Simulation summary

Ba4BiO6 [R-3c] by HSE06 -> volume 19 Å³ per atom
LaYbH2O4 [Pm], (100) biaxial strain, ε = -2.4% by r2SCAN+rVV10 -> volume 11 Å³ per atom
V2WSi6 [C222], under uniaxial strain of -1% in the [001] direction by PBEsol -> volume 13 Å³ per atom
Fe2Co3Ga [P-3m1] by MACE-MPA-0 (machine-learned potential) -> volume 12 Å³ per atom
Ti5Mo4Ni [P4/mmm] by HSE06 -> volume 15 Å³ per atom
Zr4NiIrGe2Si2 [Cm] by PET-OMat-S (machine-learned potential) -> volume 17 Å³ per atom
Cd4HgTe2Se3 [Cm] by PBEsol (remark: doubtful: it relaxed to a cell whose proportions differ from the given one's by over 8%) -> volume 31 Å³ per atom
Ti4RuPt [P4/mmm] by MACE-MPA-0 (machine-learned potential) -> volume 16 Å³ per atom
SeO3 [P-421c], pressure: 6 GPa by r2SCAN+D3(BJ) -> volume 12 Å³ per atom [experimental value: SeO3 (P-421c) at ambient pressure: volume 15.32 Å³/atom (diffraction)]
SiSe2 [Ibam], at 6 GPa by rev-vdW-DF2 -> volume 22 Å³ per atom [experimental value: SiSe2 (Ibam) at ambient pressure: volume 28.25 Å³/atom (diffraction)]
KHf2PbO6 [C2/c] by r²SCAN -> volume 17 Å³ per atom
InVO4 [Cmcm], at 15 GPa by r²SCAN -> volume 11 Å³ per atom [experimental value: InVO4 (Cmcm) at ambient pressure: volume 13.53 Å³/atom (diffraction)]
C5H3IN2O2 [P1], pressure: 4 GPa by rVV10 -> volume 11 Å³ per atom
RuNi2Pt2Pd [P4/mmm], (001) biaxial strain, ε = -2% by PBEsol -> volume 13 Å³ per atom
Sr2BiI [P4/mmm], P2/m chemical order, 67% hetero-pairs by PBEsol -> volume 38 Å³ per atom
NaLi3O4 [P1], P1 atomic arrangement by r²SCAN (remark: doubtful: the cells may differ in a second way, such as a distortion that only some of them made, so their differences needn't come from the stated change) -> volume 10 Å³ per atom
SnGeTe2 [R-3m] by PBEsol -> volume 28 Å³ per atom
Ca4Ir2RuPtN4 [Fmmm] by PET-OMat-S (machine-learned potential) -> volume 17 Å³ per atom
Hf2Pt3Ru3 [Pmmm] by PBEsol -> volume 15 Å³ per atom
PtAg3 [P63/mmc], input structure in space group P63/mmc by SOGGA -> volume 17 Å³ per atom
C2H6Br5SeTa [Cmc21], pressure: 1 GPa by PET-OMat-S+D3(BJ) (machine-learned potential) -> volume 18 Å³ per atom
NiTi [P-3], +1% biaxial strain in the (0001) plane by HSE06 -> volume 13 Å³ per atom [experimental value: unstrained NiTi (P-3): volume 13.66 Å³/atom (diffraction)]
V2Cu3Ni3 [Pmmm], under uniaxial strain of +3.6% in the [010] direction by PBEsol -> volume 12 Å³ per atom
Ge5Si4C [Imm2], (001) biaxial strain, ε = +1% by PBEsol -> volume 19 Å³ per atom